{"compound": "TaNb3Co12", "space_group": "Pmm2, orthorhombic", "system": "uniaxially strained by -1.2% along [010]", "method": "GGA-PBEsol", "near-Fermi-level density of states (DOS, window half-width ≈ 0.4 eV) [states/eV per atom]": 1.071, "E_strained − E_unstrained [meV atom⁻¹]": 1.934, "applied uniaxial stress (σ > 0 for tension) [GPa]": -4.431}
{"compound": "LaYAl2O6", "space_group": "I-42m, tetragonal", "system": "-1% biaxial strain parallel to (001)", "method": "GGA-PBE", "atomic volume [Å³ per atom]": 10.7}
{"compound": "BaBiNiO4", "space_group": "Pnma", "method": "PBE+U", "lattice constant a [angstrom]": 7.302, "lattice parameter b [angstrom]": 5.911, "unit cell dimension c [angstrom]": 11.30}
{"compound": "InGa3Te2Se2", "space_group": "P3m1, trigonal", "method": "PBE+D3(BJ)", "atomic volume [Å³ per atom]": 28.2}
{"compound": "Sc8InGaAl2N12", "space_group": "P-1, triclinic", "system": "-4.5% biaxial strain parallel to (001)", "method": "GGA-PBE", "lowest zone-center optical phonon frequency (negative if imaginary) [cm⁻¹]": 135.2}
{"compound": "thortveitite-type Cu2As2O7", "method": "GGA-PBE", "⟨d⟩ from the Cu site to its 6 NNs [angstrom]": 2.267}
{"compound": "Ga3ScAl2N6", "space_group": "P31m, trigonal", "system": "+1% biaxial strain parallel to (0001)", "method": "HSE", "computed bandgap energy [eV]": 3.87}
{"compound": "Zn5S3Se2", "space_group": "R3m, rhombohedral", "system": "uniaxially strained by -1% along [1-100]", "method": "GGA-PBE", "atomic volume [Å³ per atom]": 21.4}
{"compound": "Ag2PbPAs", "space_group": "P4mm, tetragonal", "method": "PET-OMAD-S (machine-learned potential)", "atomic volume [Å³ per atom]": 23.4}
{"compound": "Bi5SbSe4Te5", "space_group": "P3m1, trigonal", "method": "PBE+D3(BJ)", "atomic volume [Å³ per atom]": 30.7}
{"compound": "SnSrTi2O6", "space_group": "Amm2, orthorhombic", "method": "TPSS", "remark": "doubtful: it includes the strain energy of another functional's geometry", "enthalpy of formation [eV per atom]": -2.77}
{"compound": "Ni6Li6Zn2SnGe", "space_group": "Fmm2", "system": "on the lattice of Pt6Li6Zn2SnGe", "method": "LDA", "avg. NN distance rNN [angstrom]": 2.529, "⟨d⟩ from the Ni site to its 12 NNs [angstrom]": 2.687}
{"compound": "Sc2InGaO6", "space_group": "R3, rhombohedral", "system": "-2.25% biaxial strain parallel to (0001)", "method": "GGA-PBEsol", "electron band mass [m_e]": 0.51}
{"compound": "CrZn3As2Cl2", "space_group": "Cmm2", "system": "+6.75% shear strain between [010] and [001]", "method": "HSEsol", "maximum atom-resolved spin moment [μB]": 3.485}
{"compound": "inverse spinel MgGa2O4", "space_group": "Imma, orthorhombic", "system": "[001] axis strained by +2.25%, remaining dimensions unchanged", "method": "GGA-PBEsol", "remark": "doubtful: the differences between the cells may be largely numerical noise or rounding", "directionally averaged hole effective mass (harmonic mean) [m_e]": 1.397}
{"compound": "anatase TiO2", "system": "applied [100]–[001] shear of +3%", "expt.": "unstrained TiO2 (anatase, I41/amd): band gap = 3.2 eV", "method": "GW (G0W0 from PBE)", "computed bandgap energy [eV]": 3.59}
{"compound": "ScAlN2", "space_group": "C2/m, monoclinic", "system": "[001] axis strained by -3%, remaining dimensions unchanged", "method": "HSE", "computed bandgap energy [eV]": 1.71}
{"compound": "zinc-blende GaP", "space_group": "F-43m, cubic", "expt.": "volume = 20.24 Å³/atom (diffraction)", "method": "PET-MAD-S 1.6 (machine-learned potential)", "atomic volume [Å³ per atom]": 20.2}
{"compound": "Hf2Zr2N3", "space_group": "R3m, rhombohedral", "system": "-0.75% biaxial strain parallel to (10-10)", "method": "PET-OMAD-S (machine-learned potential)", "atomic volume [Å³ per atom]": 13.1}
{"compound": "V2Te3", "space_group": "R-3, rhombohedral", "system": "-2% biaxial strain parallel to (0001)", "method": "LDA", "total magnetic moment per atom [μ_B/atom]": 0.72}
{"compound": "Sr2NbTiO6", "space_group": "P4/mmm, tetragonal", "method": "MACE-MPA-0 (machine-learned potential)", "lowest zone-center optical phonon frequency (negative if imaginary) [cm⁻¹]": 72.72}
{"compound": "BVO4", "space_group": "I-4, tetragonal", "system": "uniaxially strained by +1.6% along [110]", "method": "HSEsol", "computed min. direct gap [eV]": 4.382}
{"compound": "Sn3Mo3C4Ge2", "space_group": "P3m1", "method": "rev-vdW-DF2", "enthalpy of formation [eV per atom]": 0.56}
{"compound": "B1-MoN", "method": "GGA-PBE", "remark": "without LO-TO splitting", "highest phonon wavenumber at q = 0 (without LO–TO splitting) [cm⁻¹]": 129}
{"compound": "Hf3Zr2O4N", "space_group": "R3m", "method": "SevenNet-l3i5 (machine-learned potential)", "atomic volume [Å³ per atom]": 12.3}
{"compound": "Lu4CoGe12", "space_group": "Im-3m", "method": "GGA-PBE", "atomic volume [Å³ per atom]": 19.1}
{"compound": "Li2BiNbO6", "space_group": "R-3, rhombohedral", "method": "GW (G0W0 from PBE)", "computed min. direct gap [eV]": 2.503}
{"compound": "VWSi2", "space_group": "Pmmm, orthorhombic", "method": "LDA", "compression modulus [GPa]": 218}
{"compound": "HfSi5N8", "space_group": "I-4, tetragonal", "method": "PBE+rVV10L", "computed bandgap energy [eV]": 3.36}
{"compound": "cubic perovskite CsGeI3", "method": "CHGNet 0.3.0 (machine-learned potential)", "isotropic aggregate VP [km s⁻¹]": 2.386, "speed of sound (shear waves, polycrystal) [km s⁻¹]": 0.954, "θD from elastic constants [K]": 91.39}
{"compound": "Ca2SbH", "space_group": "P-6m2, hexagonal", "system": "6 GPa", "method": "GGA-PBEsol", "atomic volume [Å³ per atom]": 28.4}
{"compound": "Ta2CN", "space_group": "P-6m2, hexagonal", "system": "uniaxially strained by +2.4% along [0001]", "method": "SevenNet-0 (machine-learned potential)", "atomic volume [Å³ per atom]": 11.5}